First-principles data

compound & symmetry & system & functional & remark & calculated Eg (direct) [eV] & measured \\
\hline
rhombohedral BiSbTeSe2 & R3m & - & r2SCANh & - & 1.04 & BiSbTeSe2 (tetradymite solid solution, R-3m): band gap = 0.3 eV (77 K, scanning tunneling spectroscopy) \\
zircon-type ZrSiO4 & - & - & B3LYP & - & 6.88 & - \\
K2AgVS4 & Fddd & - & PBE0 & - & 3.21 & - \\
sulvanite-type Cu3NbS4 & - & r2SCAN-optimized structure & PBE0 & - & 3.84 & - \\
rock-salt RbI & Fm-3m & geometry optimized at the r²SCAN+rVV10 level & CAM-B3LYP & - & 7.60 & band gap = 6.2 eV (at an uncertain temperature) \\
LiYF4 & I41/a & - & HSE06+D3 & - & 10.45 & band gap = 10.5 eV \\
rhombohedral NaLuS2 & R-3m & r2SCAN-optimized structure & HSE06 with spin-orbit coupling & - & 4.28 & - \\
double perovskite Cs2NaFeCl6 & Fm-3m & on the r2SCAN+U+rVV10 structure & HISS & - & 3.89 & optical gap = 2.48 eV (at 90 K, by optical absorption, on a single crystal) \\
half-Heusler DyNiSb & - & r2SCAN-optimized structure & PBEsol-1/2 & 4f levels left out & 1.42 & - \\
orthorhombic Ba3GeS5 & Pnma & geometry optimized at the r²SCAN+rVV10 level & DD-r2SCANH with spin-orbit coupling & - & 3.89 & band gap = 3.0 eV (orthorhombic, single crystal) \\
orthorhombic PbVO3Cl & Pnma & geometry optimized at the r²SCAN+rVV10 level & an optimally tuned hybrid with spin-orbit coupling & - & 4.11 & band gap = 2.25 eV (powder, diffuse reflectance) \\
rock-salt BaSe & Fm-3m & on the r2SCAN+rVV10 structure & DD-RSH-CAM with spin-orbit coupling & - & 3.50 & smallest direct gap = 3.66 eV (NaCl type, single crystal, 2 K, direct gap at X point) \\
olivine-type BeAl2O4 & - & - & r2SCAN+D4 & - & 7.44 & band gap = 9.0 eV (approximate value) \\
monoclinic K3Ta2AsSe11 & Cc & geometry optimized at the r²SCAN+rVV10 level & HSE06 & - & 2.02 & - \\
Sr2ZnSn2OS6 & P-421m & - & HSE06 & - & 3.21 & band gap = 3.52 eV (tetragonal) \\
cubic Cd4As2I3 & Pa-3 & geometry optimized at the r²SCAN+rVV10 level & G0W0 from HSE06 & - & 2.52 & - \\